Calculated properties

crystal & space group & observed & functional & remark & result \\
\hline
intermetallic VRhPt₂ & P4/mmm, No. 123 & - & r2SCAN with spin–orbit coupling & - & anisotropy constant K -2.34 MJ/m³; MAE -0.84 meV per magnetic atom; total spin magnetisation (μ₀M_spin) 0.13 T \\
intermetallic MgPdIn & I4mm, No. 107 & - & DFT-r2SCAN & metallic, and in good metals electrons carry most of the heat & ratio of bulk modulus to shear modulus 2.39; longitudinal wave velocity 4.29 km s⁻¹; transverse sound velocity 2.22 km s⁻¹; mean sound speed 2.49 km s⁻¹; Debye temperature (Θ_D) 283 K; minimum lattice thermal conductivity 0.71 W m⁻¹ K⁻¹ \\
ordered K₀.₅Li₀.₅YSe₂ & Cmcm, No. 63 & - & r2SCAN+rVV10 & - & K 3p electron count per atom (filled states) 6.0; potassium 3p band centre (filled states only, valence band top at zero) -12.84 eV; Y 4d electron count per atom (filled states) 1.8; Se 4p electron count per atom (filled states) 4.9; selenium 4p band centre (filled states only, valence band top at zero) -1.63 eV \\
gold tin antimonide (Au₄SnSb₃) & Imm2, No. 44 & - & DFT-r2SCAN & - & computed bandgap 0.00 eV \\
calcium iron nickel germanide (Ca₂FeNi₃Ge₄) & P4̄m2, No. 115 & - & DFT-r2SCAN & - & formation enthalpy -0.46 eV atom⁻¹ \\
Cs₅GeP₃ & Pnma, No. 62 & - & r2SCAN+rVV10 & - & effective electron mass in the b direction 1.1 mₑ; electron effective mass m_e* along the a direction 1.5 mₑ; effective electron mass in the c direction 7.0 mₑ \\
magnesium antimonide (Mg₃Sb) & I4/mmm, No. 139 & - & DFT-r2SCAN & - & maximum ρλ over the transport axes 17.0 ×10⁻¹⁶ Ω m² \\
rubidium rhodium fluoride (RbRhF₅) & Imma, No. 74 & - & DFT-r2SCAN & - & energy separation to the next valence band of the same spin 0.06 eV \\
francium manganese fluoride (Fr₃MnF₆) & I4/mmm, No. 139 & - & DFT-HSE06 & - & computed minimum vertical gap between the valence and conduction bands 3.52 eV; computed band-gap energy (incl. SOC) 3.42 eV \\
Rb2KMnF6 & I4/m & - & r2SCAN+U shifted to the HSE06 gap & - & refractive index for 589 nm light polarised normal to the c axis 1.48; refractive index n in the crystallographic c direction at λ = 589 nm 1.43 \\
intermetallic Ca₄Cu₂Zn₃ & C2/m, No. 12 & - & DFT-r2SCAN & - & orbital-resolved DOS at E_F for Ca 3d (eV⁻¹ per Ca atom) 0.55; orbital-resolved DOS at E_F for Cu 3d (eV⁻¹ per Cu atom) 0.067; orbital-resolved DOS at E_F for Zn 3d (eV⁻¹ per Zn atom) 0.006 \\
cesium potassium mercury fluoride (Cs₃K₂HgF₉) & P3̄m1, No. 164 & - & DFT-r2SCAN & - & nearest-neighbour Hg–F distance 2.09 Å; nearest-neighbour K–F distance 2.48 Å; nearest-neighbour Cs–F distance 2.95 Å \\
Cd₂AsCl₂ & P2₁/c, No. 14 & - & r2SCAN+rVV10 & - & distance between nearest arsenic atoms 2.40 Å; nearest-neighbour Cd–Cl distance 2.48 Å; nearest-neighbour Cd–As distance 2.54 Å \\
LaRh2Bi2 & P21/m & - & DFT-r2SCAN & - & ε_2^inter(3 eV) 11; ε_2^inter(5 eV) 10 \\
thallium scandium sulfide (TlScS₂) & P6₃/mmc, No. 194 & band gap 1.51 eV (optical) & GW (G₀W₀@r2SCAN) & - & computed minimum vertical gap between the valence and conduction bands 3.14 eV; quasiparticle residue at the top of the valence band 0.77; quasiparticle renormalization factor Z at the CBM 0.80; computed band-gap energy (incl. SOC) 1.66 eV; computed lowest direct bandgap including spin-orbit interaction 3.12 eV \\
lanthanum rhodium platinum silicide (La₂RhPtSi₄) & Amm2, No. 38 & - & DFT-r2SCAN & - & mean atomic volume 19.2 A^3/atom \\